DFT results

hybrid DFT (HSE06) gives cubic NaBaCeAsO6 (F-43m) ((001) plane strained biaxially by -4.5%) a calculated band gap of 4.1 eV.
DFT (r2SCAN) gives alpha-SnCN2H5I3 (Amm2) (+3% uniaxial strain along [010]) an electron effective mass m* of 0.19 mₑ.
rSCAN gives cubic YAl3N4 (Pm-3m) a calculated E_g (direct) of 2.079 eV.
DFT (PBEsol) predicts that La3Sc2N5 (C2/m) (+0.5% biaxial strain in the (001) plane) has a maximum first-shell bond length around scandium of 2.632 Å and a perpendicular strain ε_⊥ along the (001) normal of -0.337 %.
HSE06@PBE gives trigonal In4Ga4SSe7 (P3m1) a calculated band gap of 1.2 eV.
PW91 gives B2 TiNi (Pm-3m) a cell volume per atom of 14 Å³/atom. In the lab, TiNi (P21/m) shows a volume of 13.69 Å³/atom (diffraction).
DFT (PBEsol) gives orthorhombic SrRuO3 (SRO) (Imma) (under 5 GPa pressure) a ρ_calc of 6.774 g cm⁻³, a mean nearest-neighbour distance of 2.054 Å and a shortest Ru–X distance (X any atom) of 1.959 Å. In the lab, SrRuO3 (orthorhombic perovskite, Pnma) at ambient pressure shows a density of 6518 kg/m³.
MACE-MPA-0 (machine-learned potential) gives tetragonal Cu3Au5 (I4/mmm) a formation energy from the elements of 0.0 eV per atom.
DFT (r2SCAN) predicts that monoclinic LiAg3Ir2O6 (C2/m) (under uniaxial strain of -3% in the [010] direction) has a density of states N(E) averaged over approximately E_F ± 0.4 eV of 0.380 states/eV per atom, a spin polarization P close to the Fermi level of -66.52 % and a largest atomic spin magnetic moment of 0.627 μ_B.
PBE+D4 gives orthorhombic In2Ga2P3Sb (Amm2) (-2.4% [100] uniaxial strain, lateral dimensions fixed) an energy relative to the unstrained structure of 5.560 meV atom⁻¹ and a uniaxial tensile stress (negative in compression) of -2.965 GPa.
revPBE predicts that cubic FeAl (iron monoaluminide) (Pm-3m) ((001) plane strained biaxially by +0.8%) has a calculated band gap of 0.0 eV. In the lab, unstrained FeAl (Pm-3m) shows a band gap of 0 eV (metallic, no gap).
DFT (r2SCAN) gives Ti2CuAl (Pmmm) an a-axis lattice constant of 2.910 Å, a unit-cell edge length b of 3.890 Å, a lattice constant c of 5.310 Å, a ρ_calc of 5.145 g cm⁻³ and a mean nearest-neighbour distance of 2.625 Å.